[r2SCAN+U] VBe2RbF8 (space group R-3): atomic volume = 13.6 A^3/atom
[r²SCAN] AuCuSr2As2 (space group P-6m2): atomic volume = 23.7 A^3/atom
[r²SCAN] CsAuS2O8 (space group P21/c): atomic volume = 16.5 A^3/atom [observed: volume = 16.11 Å³/atom (diffraction)]
[r²SCAN] InPd4Ti5 (space group Pmmm): atomic volume = 16.2 A^3/atom